formula, space group, system, theory, result, experiment
WMo3S3Se5, P3m1, +0.8% biaxial strain in the (0001) plane, PBE+D3(BJ), lattice constant a 3.254 Å; lattice constant c 24.94 Å; density 6.988 g/cm³; mean distance to the nearest neighbour 2.473 Å; shortest distance from S to its first shell of neighbours 2.414 Å; longest distance from S to its first shell of neighbours 2.421 Å, -
KLaSi4, Pmmm, +2% biaxial strain in the (100) plane, DFT (PBE), lattice constant a 3.938 Å; lattice constant b 4.771 Å; lattice constant c 7.555 Å; density 3.397 g/cm³; mean distance to the nearest neighbour 2.679 Å; shortest distance from La to its first shell of neighbours 3.309 Å, -
ZrO2, P42/nmc, +2.4% biaxial strain in the (001) plane, DFT (PBEsol), lattice constant a 3.673 Å; lattice constant c 5.130 Å; density 5.913 g/cm³; mean distance to the nearest neighbour 2.099 Å; shortest distance from Zr to its first shell of neighbours 2.099 Å; longest distance from Zr to its first shell of neighbours 2.099 Å, "unstrained ZrO2 (tetragonal, P42/nmc): a = 5.11 Å (face-centred fluorite-type cell), density 6.09 g/cm³ (ceramic, Y2O3-stabilised)"
W2MoSi6, Fmmm, -, DFT (PBEsol), lattice constant a 4.526 Å; lattice constant b 7.820 Å; lattice constant c 13.58 Å; density 8.736 g/cm³; mean distance to the nearest neighbour 2.591 Å; shortest distance from Mo to its first shell of neighbours 2.603 Å, -
LaY5O9, Cm, +0.8% equibiaxial strain in (001), DFT (PBE), lattice constant a 14.24 Å; lattice constant b 3.581 Å; lattice constant c 8.715 Å; density 5.517 g/cm³; mean distance to the nearest neighbour 2.278 Å; shortest distance from La to its first shell of neighbours 2.322 Å, -
ordered In0.5Ga0.5P, P3m1, -, DFT (PBEsol), lattice constant a 3.986 Å; lattice constant c 13.20 Å; density 4.507 g/cm³; mean distance to the nearest neighbour 2.420 Å, -
RbAg7Fe2O6, C2/m, -, PBE+U, lattice constant a 10.68 Å; lattice constant b 4.368 Å; lattice constant c 11.46 Å; β of the conventional cell 96.60 °, -
β-TeO3, -, -, DFT (PBE), lattice constant a 5.050 Å; lattice constant c 13.23 Å; density 5.988 g/cm³; mean distance to the nearest neighbour 1.952 Å, "a = 4.9, c = 13.02 Å (powder X-ray diffraction), density 5.08 g/cm³ (288 to 298 K)"
RuIrCo2, C2/m, uniaxial strain ε = +0.8% along [010], DFT (PBE), lattice constant a 8.501 Å; lattice constant b 2.659 Å; lattice constant c 4.563 Å; density 13.46 g/cm³; mean distance to the nearest neighbour 2.583 Å; shortest distance from Co to its first shell of neighbours 2.579 Å, -
SrBiO2I, Cmcm, -1.5% uniaxial strain along [100], DFT (PBEsol), lattice constant a 5.762 Å; lattice constant b 13.49 Å; lattice constant c 5.748 Å; density 6.772 g/cm³; mean distance to the nearest neighbour 2.527 Å; shortest distance from Sr to its first shell of neighbours 2.457 Å, "SrBiO2I (Cmcm): a = 5.872, b = 13.534, c = 5.736 Å (diffraction, on the paper's own axes)"
CoAuAl, Pm, P = 2.5 GPa, DFT (PBE), lattice constant a 4.837 Å; lattice constant b 5.442 Å; lattice constant c 6.562 Å; density 10.95 g/cm³; mean distance to the nearest neighbour 2.515 Å; mean distance from the Au site to its 13 nearest neighbours 2.763 Å, -
WTi3Si4, Pm, -, DFT (PBEsol), lattice constant a 4.923 Å; lattice constant b 3.656 Å; lattice constant c 6.340 Å; density 6.399 g/cm³; mean distance to the nearest neighbour 2.457 Å; β of the conventional cell 90.59 °, -